Computed values

Calculations on MnAuSb [F-43m] with GGA-PBE (remark: not the ground state) yield a magnetic moment of 1.5 μB/atom. Calculations on TiO₂ (anatase) ((001) plane strained biaxially by +2.4%) with PBE0 yield a calculated band gap of 4.1 eV. Measurements on unstrained TiO2 (anatase, I41/amd) find a band gap of 3.2 eV (bulk). Calculations on Ni₅Au₃ [No. 139] ((110) plane strained biaxially by -2%) with GGA-PBE yield a strain normal to the (110) plane of 2.507 %. With GGA-PBE, we obtain for EuMnO₂ [No. 166] (remark: not the ground state) a volume of 14 Å³/atom. With PET-OMAD-S (machine-learned potential), we obtain for RhCuAl2 [P4/mmm] (-1% biaxial strain in the (001) plane) (remark: without LO-TO splitting) a highest zone-center phonon of 360 cm-1. With GGA-PBEsol, we obtain for WMo5N6 [C2/m] (-2% uniaxial strain along [010]) a volume of 10 Å³/atom. With HSE06@PBE, we obtain for GaAl₂P₃ [No. 156] a calculated band gap of 2.3 eV. With GGA-PBEsol, we obtain for rock-salt CsCl [Fm-3m] (+0.5% uniaxial strain along [111]) a calculated band gap of 4.9 eV. When unstrained CsCl (Pm-3m) is measured, the band gap is 8.4 eV (approximate, exciton absorption not clearly separated, optical absorption). With revPBE, we obtain for CuAlC₂O₆ [No. 148] ((0001) plane strained biaxially by -1.5%) a calculated band gap of 1.4 eV. With GGA-PBEsol, we obtain for LaMn₂Ge₂ [No. 139] (FM) a lattice constant a of 4.002 Å, a lattice constant c of 10.90 Å, a density of 7.494 g/cm³ and a mean distance to the nearest neighbour of 2.557 Å. Experimentally, LaMn2Ge2 (ThCr2Si2 type, I4/mmm) has a = 4.198, c = 10.985 Å (powder, X-ray diffraction). Calculations on CaF2-type NiSi₂ (under an applied pressure of 4.5 GPa) with r²SCAN yield a lowest optical phonon at the zone centre (negative if imaginary) of 335.3 cm⁻¹. Calculations on Cr3Si-type Nb₃Rh ((001) plane strained biaxially by +0.8%) with PET-OMAD-S (machine-learned potential) yield an energy relative to the unstrained cell of 2.322 meV/atom and a mean in-plane stress, positive in tension of 2.734 GPa. Calculations on LaAuCoGe₂ [No. 119] with RPBE yield a density of states within about 0.2 eV of the Fermi level of 0.513 states/eV per atom, a spin polarisation near the Fermi level of -33.55 % and a largest spin moment on one atom of 1.332 μB. Calculations on KTaO3 [Pnma] with MACE-MPA-0 (machine-learned potential) (remark: doubtful) yield a formation energy of -2.6 eV/atom. Experimentally, KTaO3 (perovskite, Pm-3m) has a formation enthalpy of -1408 kJ/mol (powder, calorimetry). With PET-OMAD-S (machine-learned potential), we obtain for Ta2W3N5 [P-6m2] (+2.4% biaxial strain in the (0001) plane) a volume of 11 Å³/atom. Calculations on Mg₂TlAlCl₈ [No. 65] (under an applied pressure of 1 GPa) with GGA-PBEsol yield an electron effective mass of 0.55 m_e. Calculations on Hf2ZrNb2N5 [Immm] (+1.5% biaxial strain in the (001) plane) with GGA-PBEsol yield a lattice constant a of 3.196 Å, a lattice constant b of 4.519 Å, a lattice constant c of 15.62 Å, a density of 10.36 g/cm³, a mean distance to the nearest neighbour of 2.222 Å and a shortest distance from N to its first shell of neighbours of 2.200 Å. Calculations on Rb₄Cd₂CS₂ [No. 123] with DFT-LDA (remark: doubtful: it includes the strain energy of another functional's geometry) yield a formation energy of 0.0 eV/atom. Calculations on In₅AlP₆ [No. 8] with MACE-MPA-0 (machine-learned potential) yield a shear modulus (Hill average) of 31.31 GPa and a Young's modulus (Hill average) of 82.19 GPa. Calculations on TlBiTe₂ [No. 166] with GGA-PBE yield a formation energy of -0.3 eV/atom. Calculations on KSrVO₄ [No. 62] (+3% biaxial (100) strain at constant perpendicular cell length) with rSCAN (remark: doubtful) yield an electron effective mass of 5.13 m_e. With LAK, we obtain for Ta₃TiC₄ [No. 65] a density of states within about 0.2 eV of the Fermi level of 0.298 states/eV per atom. With HSE06@PBE, we obtain for In₂Al₃As₅ [No. 5] ((001) plane strained biaxially by -1%) a calculated band gap of 1.5 eV. With GGA-PBE, we obtain for MgSnSTe [No. 123] (under an applied pressure of 1 GPa) a density of states within about 0.2 eV of the Fermi level of 0.099 states/eV per atom.